Calculated properties

cerium vanadium oxide CeVO4 (space group #141)
functional: B3LYP
ΔE_f: -3.36 eV/atom

ordered Ba0.6Sr0.4TiO3 (space group #12)
functional: r2SCANh
ΔE_f: -3.44 eV/atom

K2O2 (space group Cmce)
functional: RPBE
ΔE_f: -0.92 eV/atom
lab value: formation enthalpy -494.1 kJ/mol, or -1.28 eV/atom (298.15 K)

FeSO4 (space group Pnma)
functional: r2SCAN
ΔE_f: -1.47 eV/atom
lab value: FeSO4 (phase not stated): formation enthalpy -928 kJ/mol (298 K)

Pd-Zr-Ga compound Pd2ZrGa (space group #225)
functional: optB86b-vdW
ΔE_f: -0.74 eV/atom

spessartine (Mn3Al2Si3O12)
functional: SCAN
ΔE_f: -2.80 eV/atom
lab value: formation enthalpy -5695 kJ/mol (polycrystal)

vacancy-ordered double perovskite Rb2TeBr6 (space group Fm-3m)
functional: AM05
ΔE_f: -1.04 eV/atom

B20 PtAl
functional: r2SCAN
ΔE_f: -1.12 eV/atom
lab value: formation enthalpy -47.95 kcal/mol (298 K)

Heusler Ni2TiGa (space group Fm-3m)
functional: OFR2
ΔE_f: -0.55 eV/atom
lab value: formation enthalpy -170 kJ/mol (298 K, direct reaction calorimetry)

beta-PdH
functional: AM05
ΔE_f: -0.14 eV/atom

HfAu3 (space group Pmmn)
functional: PET-MAD (a learned potential that was trained on r2SCAN), at its own relaxed structure and not DFT's
ΔE_f: -0.49 eV/atom

zinc-blende AgI
functional: r2SCAN+rVV10
ΔE_f: -0.25 eV/atom
lab value: formation enthalpy -14.91 kcal/mol (zinc blende (γ))